When a substitutional aluminum impurity at the zinc site in ZnSe (on 1 of 16 sublattice sites) is calculated with DFT (PBE), the substitution energy E$_{sub}$ is 0.9 eV.
We ran PET-OMat-S+D3(BJ) (machine-learned potential) on ordered KAl$_{0.5}$In$_{0.5}$Te$_{2}$ (space group I-42m, tetragonal) and found that its formation enthalpy is -0.7 eV per atom.
When the (100) surface of Al$_{2}$InP$_{3}$ (space group Imm2, orthorhombic) (4.0-Å-thick slab) is calculated with DFT-LDA, the electron affinity χ is 3.9 eV.
We ran PBE+D3(BJ) on SnSSe (space group P3m1, trigonal) and found that its calculated width of the largest electronic gap close to E$_{F}$ is 0.606 eV and its calculated gap between the highest occupied and lowest unoccupied levels is 0.606 eV. As measured, SnSSe (alloy, P-3m1) has a band gap of 1.59 eV (nanostructure, diffuse reflectance).
When the (111) surface of C (space group Fd-3m) (10.3 Å film, hydrogen-capped) is calculated with hybrid DFT (HSE06), the calculated energy gap is 3.4 eV. In experiments on bulk C (diamond, Fd-3m), the band gap is 5.48 eV (298 K).
We ran DFT (PBEsol) on a neutral O interstitial in WO3 (space group P4/nmm) (32-atom cell) and found that its net spin magnetization integrated over the cell is 2.01 μB.
We ran DFT-LDA on an ultrathin sheet of HfSTe (space group P3m1, trigonal) (2L) and found that its density of electronic states g(E) within roughly 0.2 eV on either side of the Fermi level is 0.232 states/eV per atom.
We ran DFT (PBEsol) on a neutral Zr vacancy in Zr2CS MAX phase (space group P63/mmc) (32-atom cell) and found that its density of electronic states g(E) within roughly 0.4 eV on either side of the Fermi level is 0.261 states/eV per atom.
When the (001) surface of monoclinic Ag$_{2}$CO$_{3}$ (9.8-Å-thick slab) is calculated with DFT (PBEsol), the electron affinity χ is 5.0 eV.
When a substitutional indium impurity at the germanium site in ordered Ge$_{0.5}$Si$_{0.5}$O$_{2}$ (space group I4$_{1}$md, tetragonal) (on 1 of 6 sublattice sites) is calculated with DFT (PBEsol), the substitution energy E$_{sub}$ is 3.6 eV.
We ran PW91 on a (010)-cut slab of ordered Ta$_{0.5}$Nb$_{0.5}$ (slab thickness ca. 14 Å, Miller indices {110} referred to the underlying cubic lattice) and found that its vacuum work function is 4.7 eV.
When a substitutional gold impurity at the nickel site in AlNi (space group R-3m, rhombohedral) (+1.6% (0001) biaxial strain ({111} of the parent cubic lattice), 1 out of 16 replaced) is calculated with DFT (r2SCAN), the density of electronic states g(E) within roughly 0.4 eV on either side of the Fermi level is 0.443 states/eV per atom.
When ordered PdSn$_{0.5}$Ge$_{0.5}$ (space group Pmn2$_{1}$, orthorhombic) is calculated with DFT-LDA, the V/N is 17 Å³ per atom.
We ran DFT-LDA on ordered Na$_{0.5}$Li$_{0.5}$H$_{2}$OCl (space group Cmcm, orthorhombic) (remark: doubtful: it includes the strain energy of another functional's geometry) and found that its excess enthalpy over a mechanical mixture of Cmcm LiH$_{2}$OCl and Cmcm NaH$_{2}$OCl is 4.910 meV atom⁻¹.
When the (11-20) surface of MoSnSrO$_{6}$ (space group P312, trigonal) (10.7-Å-thick slab) is calculated with DFT (PBEsol), the ionization potential is 6.9 eV.
When ordered Hf$_{0.2}$Ti$_{0.8}$S$_{0.6}$Se$_{1.4}$ (space group P3m1, trigonal) is calculated with r²SCAN+rVV10, the density of electronic states g(E) within roughly 0.4 eV on either side of the Fermi level is 0.192 states/eV per atom.